DFT results

compound  symmetry  system  measured  theory  remark  result
KNaTiO₃  C2/c, monoclinic  -  -  DFT-r2SCAN  -  volumetric mass density 3.07 g/cm³; energy relative to the most stable decomposition products -21 meV atom⁻¹; cohesive energy 5.20 eV atom⁻¹
MAB phase Mn2AlB2  Cmmm  -  -  DFT-r2SCAN  -  magnetic moment per atom 0.00 μB/atom
ScNiSi₂  Cmcm, orthorhombic  -  -  DFT-PBE  -  V/N 14.3 Å³/atom
Tl₂CuPS₄  C2, monoclinic  -  -  DFT-r2SCAN  -  magnetic moment per atom 0.00 μB/atom
ScNiSi₃  Cmmm, orthorhombic  -  -  DFT-r2SCAN  -  calculated Eg 0.00 eV
La₂AgIn  P4/mmm, tetragonal  -  -  DFT-r2SCAN  -  volumetric mass density 7.08 g/cm³; energy relative to the most stable decomposition products 19 meV atom⁻¹; cohesive energy 3.73 eV atom⁻¹; D(EF) 0.83 per eV per atom
K9Mg8Sb7O30  Cm  -  -  r2SCAN+rVV10  -  bulk modulus 77 GPa
La₂Cu₂O₅  P2/c, monoclinic  -  La2Cu2O5 (Pbam): volume 12.44 Å³/atom (10 K, diffraction)  DFT-r2SCAN  -  V/N 13.1 Å³/atom
PbOs2O6  P-31m  -  -  DFT-r2SCAN  -  volumetric mass density 9.03 g/cm³; energy relative to the most stable decomposition products 22 meV atom⁻¹; cohesive energy 5.18 eV atom⁻¹
MgMn₃C  P4mm, tetragonal  -  -  DFT-r2SCAN  -  formation energy from the elements -0.06 eV atom⁻¹
Fe₄Co₃Al  R3̄m, rhombohedral  -  -  DFT-PBE  -  volumetric mass density 7.68 g/cm³; energy relative to the most stable decomposition products 34 meV atom⁻¹; cohesive energy 4.94 eV atom⁻¹; D(EF) 0.43 per eV per atom
Pb3Rh2Te3  R-3  -  -  r2SCAN+rVV10  -  volumetric mass density 9.20 g/cm³; energy relative to the most stable decomposition products 37 meV atom⁻¹; cohesive energy 3.94 eV atom⁻¹; D(EF) 0.04 per eV per atom
Cu₃Ru₄O₁₂  Im3̄, cubic  -  -  DFT-r2SCAN  -  bulk modulus 241 GPa
U₃Rh₃Sb₄  I4̄3d, cubic  -  -  DFT-PBE  -  maximum local magnetic moment 1.74 μ_B; μ0M 0.07 T; magnitude of the spin polarization at the Fermi level 27 %; ferromagnetic stabilization energy relative to the lowest competing magnetic order -19 meV per magnetic atom
CeGa₆  P4/nbm, tetragonal  -  -  DFT-PBE  -  magnetic moment per atom 0.00 μB/atom
NH₄NiCl₃  I4/mcm, tetragonal  -  -  DFT-r2SCAN  -  maximum local magnetic moment 1.53 μ_B; μ0M 0.00 T; ferromagnetic stabilization energy relative to the lowest competing magnetic order -205 meV per magnetic atom
KTiO2  R-3m  double counting: following, kelvin: 600  -  PBEsol+DMFT at 600 K  -  relative DMFT spectral weight of the magnetic ions at the poorer gap edge (taken as 0 for no gap or a gap set by a wide band) 0.0 %
CsRbCr2F6  P4/m  -  -  r2SCAN+U  -  maximum local magnetic moment 3.09 μ_B; μ0M 0.00 T; ferromagnetic stabilization energy relative to the lowest competing magnetic order -6 meV per magnetic atom
CaGa2As2  R-3m  -  -  HSEsol  -  formation energy from the elements -0.75 eV atom⁻¹
DyOs₄B₄  P4₂/n, tetragonal  -  -  DFT-PBE  4f moments left out  magnetic moment per atom 0.00 μB/atom
Sr₂PtCu₃  P6/mmm, hexagonal  -  -  DFT-r2SCAN  -  formation energy from the elements -0.30 eV atom⁻¹
CaHf(PO₄)₂  C2/m, monoclinic  -  -  DFT-HSE06  -  calculated smallest direct gap 6.24 eV; volumetric mass density 4.26 g/cm³
Y3Fe2AlSi2  Cmcm  -  -  DFT-r2SCAN  -  magnetic moment per atom 0.00 μB/atom
K2MgCrF6  P4/mmm  bands: r2scan  -  DFT-r2SCAN  -  bandwidth W of the frontier d states 4.00 eV; magnitude of the largest tight-binding hopping matrix element of the frontier d bands 0.299 eV; variation in orbital energy among the frontier d orbitals 2.31 eV
KSb₄F₁₃  I4̄, tetragonal  -  -  DFT-HSE06  -  calculated Eg 6.12 eV
MoSi₂N₄  R3m, rhombohedral  -  -  DFT-r2SCAN  -  volumetric mass density 4.67 g/cm³; energy relative to the most stable decomposition products -75 meV atom⁻¹; cohesive energy 5.97 eV atom⁻¹
Ca3Mn4O8  C2  -  -  DFT-r2SCAN  -  V/N 12.3 Å³/atom
Li2CuSi  F-43m  -  -  DFT-PBE  -  shear modulus G 50 GPa; Young's modulus E 120 GPa
TlYZrS6  Pmmm  -  -  DFT-HSE06  -  calculated smallest direct gap 1.10 eV
CsIO3  R3m  -  band gap 4.2 eV (powder)  DFT-HSE06  -  calculated Eg 4.30 eV
Ac₃SbSe₃  R3c, rhombohedral  -  -  DFT-HSE06  -  calculated Eg 1.31 eV
CrAsO₄  Cm, monoclinic  -  CrAsO4 (phase not stated): formation enthalpy -1062.1 kJ/mol, or -1.8347 eV/atom (298.15 K)  r2SCAN+U  -  formation energy from the elements -1.79 eV atom⁻¹